- Sn2TeSe6 [C2/m], (10-1) slab, outermost layer a half-occupied layer of Se, subsurface a half-occupied layer of Se, Sn, Se and Sn, from the bulk band edges: r2SCAN+rVV10 ionisation energy 5.84 eV
- CdS [P63mc], (10-10) surface, ending in CdS over Cd2S2, from the bulk band edges: r2SCAN+rVV10 ionisation energy 6.39 eV; vs experiment: CdS (phase not stated): ionisation energy 7.26 eV (photothreshold)
- LiInNb3Cl9 [P-1], (01-1) surface, ending in Cl over Cl, Cl and Li, from the bulk band edges: DFT-HSE06 ionisation energy 5.22 eV
- strontium aluminum molybdenum oxide (Sr2AlMoO6) [I4/mmm], (101) slab, outermost layer a half-occupied layer of Al, subsurface SrO3, from the bulk band edges: DFT-HSE06 ionisation energy 4.60 eV
- alpha-Fe2O3 [R-3c], (10-11) surface, ending in O over Fe, from the bulk band edges: DFT-HSE06 ionisation energy 7.60 eV; vs experiment: Fe2O3 (hematite (alpha, corundum type), R-3c): ionisation energy 6.6 eV (film, photoelectron spectroscopy)
- Bi2Cu2O2TeSe [P4mm], (102) slab, outermost layer Cu, subsurface O and Se, from the bulk band edges: DFT-HSE06 ionisation energy 4.67 eV
- BaSn(PO4)2 [C2/m], (001) surface, ending in half a plane of Ba over O, from the bulk band edges: DFT-HSE06 ionisation energy 5.23 eV
- copper zirconium fluoride (Cu2ZrF8) [I222], (011) slab, outermost layer F, subsurface CuF, from the bulk band edges: DFT-HSE06 ionisation energy 10.07 eV
- Cd2GeSiP4 [I-4], (101) slab, outermost layer a half-occupied layer of P, subsurface Cd, from the bulk band edges: DFT-HSE06 ionisation energy 5.17 eV
- gunningite (ZnSO4·H2O), (010) slab, outermost layer 2 O, subsurface 2 H, from the bulk band edges: DFT-HSE06 ionisation energy 9.47 eV
- RuSbAs [Pmn2_1], (011) slab, outermost layer Sb, subsurface Sb and Ru, from the bulk band edges: DFT-HSE06 ionisation energy 4.92 eV
- HgGa4As4Se [R3m], (11-20) slab, outermost layer HgGa4As4Se, subsurface HgGa4As4Se, from the bulk band edges: r2SCAN+rVV10 ionisation energy 5.15 eV